Crystal & Space group & System & measured & Method & Result \\
\hline
GaKGe2O6 & Fdd2 & temperature: 300 & - & Boltzmann equation in PET-MAD, on a structure that the potential relaxed and DFT didn't & Tr(κ_L)/3 at 300 K (BTE, ML interatomic potential) 2.08 W m-1 K-1; lattice thermal conductivity along the most conductive direction at 300 K from the Boltzmann transport equation with a machine-learned potential 2.65 W m-1 K-1; κ_L along the lowest-κ direction at 300 K (MLIP, BTE) 1.22 W m-1 K-1; max-to-min anisotropy ratio of the phonon thermal conductivity at 300 K from BTE calculations with a machine-learned force field 2.17; mean phonon thermal conductivity κ_ph at 300 K for isotopically pure material (Boltzmann transport, machine-learned force field) 2.08 W m-1 K-1; avg. phonon linewidth/frequency (300 K, BTE, ML potential) 4.1 % \\
SnICl2 & P-1 & - & - & r2SCAN+rVV10 & V/N 33 A^3/atom \\
SiB4P3 & P-43m & - & - & anisotropic Eliashberg theory in PBEsol & critical temperature within the anisotropic Migdal–Eliashberg formalism 4.1 K \\
In2Ca2SrGe & Cmcm & - & - & r2SCAN, from the optical spectrum & plasma frequency of the conduction electrons 2.75 eV \\
HfCaS3 & Cmcm & - & - & r2SCAN+rVV10 & formation enthalpy -2.1 eV atom⁻¹ \\
Li2Ba3Ag2Au2 & I4/mmm & - & - & PBE & formation enthalpy -0.4 eV atom⁻¹ \\
Ga3AsSe2 & P3m1 & - & - & r2SCAN+D4 & density ρ 5.09 g cm⁻³; signed distance to the hull of all other phases (positive above) 33 meV per atom \\
ZrBe2N2 & P-3m1 & - & - & r2SCAN+rVV10 & formation enthalpy -1.3 eV atom⁻¹ \\
Mo3Al4Zn4O16 & P63mc & - & - & an independent-particle absorption spectrum (r2SCAN, shifted to HSE06's gap) & double refraction for 589 nm light 0.332; refractive index at 589 nm 2.33; calculated optical absorption edge minus bandgap 0.06 eV \\
AcOCl & P4/nmm & - & - & r2SCAN+rVV10 & lowest optical phonon frequency 97 cm-1; max. Gamma-point phonon frequency (incl. LO/TO splitting) 518 cm-1; total bandwidth of hyperbolic dispersion 294 cm-1; lowest polar phonon frequency 118 cm-1 \\
cubic ZrN & - & - & volume = 11.99 Å³/atom (diffraction) & r2SCAN & V/N 12 A^3/atom \\
SiB3N3H4 & C2 & - & - & r2SCAN+rVV10 & G-modulus 43 GPa; Young's modulus of elasticity 107 GPa \\
Hf2N2Se & Immm & - & - & r2SCAN & formation enthalpy -1.9 eV atom⁻¹ \\
vacancy-ordered double perovskite PdRb2Cl6 & - & - & - & r2SCAN & peak thermoelectric power factor (PF) for electrons along the most favorable axis at 600 K with a constant relaxation time of 10 fs 23.2 μW/(cm K²); p-type PF_max (best axis, 600 K, τ = 10 fs) 42.8 μW/(cm K²); m*_cond (n-type, n = 10²¹ cm⁻³, T = 600 K) 1.12 mₑ; hole conductivity effective mass at p = 10²¹ cm⁻³ and 600 K 2.42 mₑ; n-type Fermi surface complexity factor N_v*K* (10²¹ cm⁻³, 600 K) 1.5; p-type Fermi surface complexity factor N_v*K* (10²¹ cm⁻³, 600 K) 2.5 \\
RbNa2Nb3O9 & P3c1 & - & - & r2SCAN & formation enthalpy -2.7 eV atom⁻¹ \\
Hg4(OH)Cl3 & Pm & - & - & HSE06 & calculated E_g 3.2 eV \\
Y2GeI2 & P-3m1 & - & - & r2SCAN+rVV10 & CBM effective mass 0.35 mₑ \\
perovskite RhTbO3 & - & - & volume = 11.51 Å³/atom (294 K, diffraction) & r2SCAN & V/N 11 A^3/atom \\
KNbSe2 & P63/mmc & - & - & r2SCAN+rVV10 & magnetization M 0.0 μ_B/atom \\
ZnGaAsTe & Cc & - & - & r2SCAN+rVV10 & density ρ 5.54 g cm⁻³; signed distance to the hull of all other phases (positive above) 60 meV per atom; energy of cohesion 3.00 eV atom⁻¹ \\
Ga2NiCa & Cmcm & - & - & r2SCAN & width of the hyperbolic energy window 0.00 eV; chroma C* 6; lightness index L* 74; CIELAB red–green component 6; b* color value (+ yellow, − blue) 2; lowest principal plasma energy 3.86 eV \\
MgIn2S4 & P-3m1 & - & - & r2SCAN & calculated Kane parameter E_p for the transition across the lowest direct bandgap 1.08 eV; calculated optical absorption edge minus bandgap 0.59 eV \\
ZrCuSi & P4/nmm & - & - & r2SCAN & phonon-limited electrical resistivity at 300 K in the lowest-resistivity direction 11.26 μΩ cm; ratio of the largest to the smallest principal resistivity 1.21; r2SCAN electron-phonon resistivity at 77 K in the Ziman approximation 1.37 μΩ cm; phonon-limited (1/ρ)(dρ/dT) at T = 300 K from r2SCAN 0.39 % per K; Drude relaxation time at 300 K (r2SCAN) 18.4 fs; plasma energy ħω_p (r2SCAN) 4.72 eV \\
Li2CaO4 & Pnnm & - & - & r2SCAN & formation enthalpy -1.7 eV atom⁻¹ \\